Calculated properties

HSE12 predicts that L12 FeCu₃ (remark: not the ground state) has a calculated band gap Eg of 0.00 eV. DFT (LDA) gives rhombohedral MgSnTe₂ [R-3m, no. 166] (external pressure of 0.5 GPa) a calculated band gap Eg of 0.00 eV. GW (G0W0@HSE06) gives monoclinic RbTlPdF₃Br [Pm, no. 6] (biaxial ε∥ = -1%, (001) plane) a calculated band gap Eg of 4.78 eV. DFT-PBEsol predicts that tetragonal ScTaP₂ [P4/mmm, no. 123] (keeping the ScZrP₂ lattice) has a calculated band gap Eg of 0.00 eV. DFT (LDA) predicts that chalcopyrite CuBSe₂ (biaxial ε∥ = -1.5%, (100) plane) has a calculated band gap Eg of 1.23 eV. r²SCAN+SOC predicts that tetragonal Cu₂Ag [P4/nmm, no. 129] has a calculated band gap Eg of 0.00 eV. DFT-PBEsol gives orthorhombic TaWV₂P₄ [Fmm2, no. 42] a calculated band gap Eg of 0.00 eV. HSE12+SOC predicts that tetragonal BaRuCoAs₂ [I-4m2, no. 119] has a calculated band gap Eg of 0.00 eV. MN12-SX predicts that orthorhombic HZnOF [Pnma, no. 62] (sheared by +3% between the [100] and [010] axes) has a calculated band gap Eg of 4.58 eV. Measurements on unstrained HZnOF (Pna21) find an optical gap of 3.6 eV (298 K, direct transition assumed in Tauc analysis, UV-Vis Tauc plot). DFT-HSE06 gives rhombohedral ordered Zn₀.₂₅Mg₀.₇₅S₀.₇₅Se₀.₂₅ [R3m, no. 160] (under biaxial strain of +1.5% in the (11-20) plane, other dimensions fixed) a calculated band gap Eg of 3.14 eV. DFT (LDA) gives Al3GaN4 [P-43m] a calculated band gap Eg of 3.35 eV. In the lab, Al0.75Ga0.25N (alloy, wurtzite, P63mc) shows a band gap of 5.25 eV (film, 300 K, deep-UV photoluminescence). r²SCAN-L predicts that tetragonal Sr₂Co₂OSe₂F₂ [I4/mmm, no. 139] (external pressure of 12 GPa) has a calculated band gap Eg of 0.00 eV. DFT-HSE06 predicts that KBaV2O6 [Fm-3m] has a calculated band gap Eg of 0.00 eV. M06-SX predicts that tetragonal ordered BaCa₂PSb₀.₅As₀.₅ [I4mm, no. 107] has a calculated band gap Eg of 2.25 eV. DSH predicts that CuC2N3 [Cmcm] has a calculated band gap Eg of 5.41 eV. DFT-r2SCAN gives monoclinic Ba₅SnS₆ [C2/m, no. 12] a calculated band gap Eg of 2.18 eV.